crystal, space group, case, theory, remark, result, measured
ordered Si0.5Ge0.25Sn0.25, "R3m, No. 160", "(0001) biaxial strain, ε = -2.4%", GFN1-xTB (tight binding), -, atomic volume 23.8 Å³/atom, -
Ba2Fe4S3Se3, Amm2, -, SevenNet-l3i5 (machine-learned potential), -, Voigt–Reuss–Hill shear modulus 13.34 GPa; E_Hill 36.41 GPa; Poisson's ratio (Voigt–Reuss–Hill average) 0.365; longitudinal wave speed c_L in a polycrystal 3.423 km/s; polycrystalline shear wave velocity 1.580 km/s; θ_D^el 190.5 K, -
NbMo2, I4/mmm, -, PBEsol, -, "near-Fermi-level density of states (DOS, window half-width ≈ 0.2 eV) 0.483 states/eV per atom; average v_F 7.555 10⁵ m/s", -
CdMnAsCl, "R3m, No. 160", -, PET-OMat-S (machine-learned potential), not the ground state, atomic volume 27.7 Å³/atom, -
La3ScO6, "Cm, No. 8", -, PBE, -, CBM effective mass 0.76 m_0, -
Cu3Au-type MnPt3, -, -, PBE, -, compression modulus 216 GPa, -
PbCdSSe, P3m1, +1% uniaxial strain along [11-20], PBE, -, atomic volume 25.5 Å³/atom, -
Co3Cu, "P-6m2, No. 187", -, PBEsol, -, heat of formation 0.07 eV atom⁻¹, -
1T-HfS2, "P-3m1, No. 164", -, HSEsol, -, calculated band gap 1.57 eV, band gap = 1.96 eV (1T octahedral layered)
Sr2Fe2OS2F2, "I4/mmm, No. 139", "uniaxial strain ∥ [100]: +2%, transverse dimensions constant", PET-OMat-S (machine-learned potential), -, strain energy 2.912 meV per atom; uniaxial stress σ (positive in tension) 2.613 GPa, -
Ba3ZrTi2O9, P4/mmm, -2.4% biaxial strain in the (001) plane, WC, -, m_h* (harmonic average over directions) 1.166 m_0, -
tetragonal BaTiO3, -, -, PBEsol, -, atomic volume 12.7 Å³/atom, volume = 12.86 Å³/atom (diffraction)
rhombohedral LaFeO3, -, "(0001) biaxial strain, ε = -4.5%", PBEsol, -, largest atomic spin magnetic moment 3.824 μ_B, "unstrained LaFeO3 (Pnma): ordered moment = 4 μB (for Fe, 290 K, neutron powder diffraction)"
TaWS2Se2, "P3m1, No. 156", "(0001) plane strained biaxially by -4.5%, remaining dimensions unchanged", rSCAN, -, calculated band gap 0.00 eV, -
MnAu, "C2/m, No. 12", "(100) biaxial strain, ε = -0.5%", PBEsol, -, "near-Fermi-level density of states (DOS, window half-width ≈ 0.4 eV) 0.770 states/eV per atom; largest atomic spin magnetic moment 3.450 μ_B", "unstrained MnAu (phase not stated): ordered moment = 4.6 μB (for Mn, neutron diffraction)"
Y2FeAlO6, "P4/mmm, No. 123", in the unit cell of La2FeAlO6, PBE, doubtful, magnetic moment 0.23 μB/atom, -
ordered MgS0.25Se0.25Te0.5, "Pm, No. 6", -, PET-OMAD-S (machine-learned potential), -, atomic volume 28.4 Å³/atom, -
orthorhombic tridymite (SiO2), "C2221, No. 20", uniaxially strained by +1.6% along [100], PBE, -, ⟨ε_⊥⟩ 0.257 %, -
ZrS, P4/nmm, -, PBE, -, atomic volume 18.0 Å³/atom, volume = 19.88 Å³/atom (diffraction)
Ge3Si, P3m1, "+2.4% biaxial strain in the (0001) plane, other dimensions held", MACE-MPA-0 (machine-learned potential), -, strain energy 14.43 meV per atom; average in-plane stress (tensile positive) 3.994 GPa, -
Cu5Pb2O6, P-31m, on the lattice of Ag5Pb2O6, LDA, doubtful, "near-Fermi-level density of states (DOS, window half-width ≈ 0.4 eV) 0.692 states/eV per atom", -
LiBiO2, R-3m, -, HSE06@PBE, -, calculated smallest direct gap 2.486 eV, -
GaSb, -, -, LDA, -, atomic volume 28.2 Å³/atom, -
ordered Ge0.25Si0.75O2, "P3, No. 143", "(0001) biaxial strain, ε = -1.5%", PBE0@PBE, -, calculated smallest direct gap 7.608 eV, -